formula	space group	case	measured	functional	cell volume per atom [Å³ per atom]
EuMgPd2	P63/mmc	-	-	PBE	21.4
Sr4ZnOS4	R-3m	no spin	-	r2SCAN	24.5
ZrNb2B6	P6/mmm	-	-	PBE	9.6
CaBiWO4(AsO4)	I-4	-	-	HSE06	12.7
Ge2SiO6	P4_2/mnm	-	-	r2SCAN+rVV10	8.7
TaN	P-62m	-	volume 11.34 Å³/atom (diffraction)	r2SCAN	11.4
LuCo3B2	P6/mmm	-	volume 10.77 Å³/atom (diffraction)	PBE	10.6
NaSiB	P4/nmm	-	-	PBE	17.1
LiMgGaH6	C2	-	-	PBEsol	10.1
VClF2	Cc	-	-	r2SCAN+U	15.4
Sc2NiAl	Fm-3m	-	-	r2SCAN	17.7
Rb2NaAgTe2	P-4m2	-	-	PBE	35.5